Computed values

Q: What does SevenNet-0 (machine-learned potential) give for BeHgCdSe3 [Imm2]?
A: The E_form is -0.47 eV per atom.

In experiments on TiO2 (I41/amd), the band gap is 3.2 eV (anatase).
Task: estimate the GW (G0W0 from PBE) result for anatase TiO2 [I41/amd].
Answer: calculated E_gap 3.58 eV

Q: What does DFT-PBEsol give for Co3Si [Pm-3m] ((111) biaxial strain, ε = -0.75%)?
A: The lowest zone-centre optic mode frequency (negative when imaginary) is 199.9 cm-1.

Task: estimate the DFT-PBEsol result for Ca4PbTe5 [I4/mmm] (sheared by +3.6% between the [100] and [001] axes).
Answer: lowest zone-centre optic mode frequency (negative when imaginary) 26.81 cm-1